GGA-PBEsol run on delta-tungsten mononitride (P-6m2), (11-20) surface plane, 8.6 Å thin film (remark: doubtful: it includes the strain energy of another functional's geometry) finished: surface energy = 2.39 J/m2
HSE06@PBE run on monoclinic GaNaSiGeO6 (C2) finished: calculated E_gap = 5.41 eV
GGA-PBE run on cubic Zn4Li4AsP3 (P-43m) finished: longitudinal wave speed cL in a polycrystal = 5.681 km/s, speed of sound (shear waves, polycrystal) = 3.519 km/s, elastic Debye temperature θD = 455.7 K
PET-OMAD-S (machine-learned potential) run on orthorhombic Zn2Mg2S3Te (Amm2), Al substituting for Zn, substituted fraction x = 1/8 finished: substitutional energy = 0.17 eV
r²SCAN run on ZnS (P42/mnm) finished: atomic volume = 20.5 A^3/atom [experiment: ZnS (P63mc): volume = 19.81 Å³/atom (diffraction)]
GGA-PBEsol run on trigonal WRuSi (tungsten ruthenium silicide) (P31m), neutral W on the Si site (3-fold site), relative to the pure elements, supercell of 27 atoms finished: energy of formation = 2.47 eV
PBE+D3(BJ) run on tetragonal Ga3In2PAs4 (I-4m2), (100) surface plane, 4.1 Å thin film finished: electron affinity χ = 3.83 eV
DFT-LDA run on rhombohedral CdPbSeTe (R3m), (11-20) surface plane, 6.4 Å thin film finished: electron affinity χ = 3.60 eV
GGA-PBE run on orthorhombic TiTaSi4 (titanium tantalum silicide) (F222) finished: atomic volume = 14.5 A^3/atom
GGA-PBEsol run on HfTi2N3 (P-3m1), neutral Ti-on-Hf antisite, 24-atom cell finished: density of states within about 0.4 eV of the Fermi energy = 0.380 states/eV per atom
r²SCAN run on monoclinic Ge3Sb2Se3Te3 (Cm) finished: E_f = -0.10 eV atom⁻¹
r²SCAN run on orthorhombic CaMg3H8 (calcium magnesium hydride) (Immm) finished: a = 6.343 Å, b = 6.376 Å, c = 6.710 Å